PbSn₂Si₅ in Cmm2 was studied in PET-OMAD-S (machine-learned potential), where its G_H equals 26.93 GPa, its Hill Young's modulus E_H equals 70.41 GPa, its Poisson's ratio (Voigt–Reuss–Hill average) equals 0.307, its v_L (polycrystal) equals 4.500 km/s, its polycrystalline transverse sound velocity equals 2.373 km/s and its Debye temperature Θ_D from the average sound velocity equals 268.7 K.
Experiment gives HgTe (F-43m) a shear modulus of 14.7 GPa and a Young's modulus of 39.4 GPa (290 K, Hill average from single-crystal stiffnesses). wurtzite HgTe in P6₃mc was studied in Stillinger-Weber (force field), where its G_H equals 14.44 GPa, its Hill Young's modulus E_H equals 38.89 GPa, its elastic stiffness constant C11 equals 62.66 GPa, its elastic stiffness constant C12 equals 33.64 GPa, its elastic stiffness constant C13 equals 30.60 GPa and its elastic stiffness constant C33 equals 65.70 GPa.
Within SevenNet-0 (machine-learned potential), AuGaAl in F-43m is found to have a G_H of 9.96 GPa, a Hill Young's modulus E_H of 28.75 GPa, an elastic stiffness constant C11 of 90.42 GPa, an elastic stiffness constant C12 of 79.97 GPa and an elastic stiffness constant C44 of 15.33 GPa.
Within PBEsol, TaLi₇O₆ in R3 is found to have a G_H of 60.32 GPa, a Hill Young's modulus E_H of 150.4 GPa, an elastic stiffness constant C11 of 164.2 GPa, an elastic stiffness constant C12 of 61.46 GPa and an elastic stiffness constant C13 of 64.66 GPa.
Measurements on InP (F-43m) find a shear modulus of 33 GPa and a Young's modulus of 86 GPa. WZ InP was studied in PBE, where its G_H equals 31.07 GPa, its Hill Young's modulus E_H equals 79.40 GPa, its elastic stiffness constant C11 equals 104.5 GPa, its elastic stiffness constant C12 equals 42.27 GPa and its elastic stiffness constant C13 equals 30.47 GPa.
InGaN2 in P3m1 was studied in SevenNet-l3i5 (machine-learned potential), where its G_H equals 63.99 GPa, its Hill Young's modulus E_H equals 166.7 GPa, its elastic stiffness constant C11 equals 228.3 GPa, its elastic stiffness constant C12 equals 105.4 GPa, its elastic stiffness constant C13 equals 81.67 GPa and its elastic stiffness constant C33 equals 273.5 GPa.
Experimentally, BaF2 (Fm-3m) has a shear modulus of 25 GPa (cubic, polycrystal, 293 K), a Young's modulus of 65 GPa (cubic, 293 K, polycrystal average from single-crystal data), a C11 of 91.99 GPa (single crystal, 298 K), a C12 of 40 GPa, a C44 of 24.9 GPa (fluorite, single crystal) and a Poisson's ratio of 0.309 (298 K, Hill average of single-crystal elastic constants). Within PET-MAD-S 1.6 (machine-learned potential), cubic BaF₂ is found to have a G_H of 28.36 GPa, a Hill Young's modulus E_H of 73.67 GPa, an elastic stiffness constant C11 of 95.35 GPa, an elastic stiffness constant C12 of 43.86 GPa, an elastic stiffness constant C44 of 30.25 GPa and a Poisson's ratio (Voigt–Reuss–Hill average) of 0.299.
Within PET-OMat-S (machine-learned potential), MnKP₂S₇ in C2 is found to have a G_H of 7.20 GPa, a Hill Young's modulus E_H of 18.37 GPa, a Poisson's ratio (Voigt–Reuss–Hill average) of 0.276, a v_L (polycrystal) of 3.175 km/s, a polycrystalline transverse sound velocity of 1.766 km/s and a Debye temperature Θ_D from the average sound velocity of 200.6 K.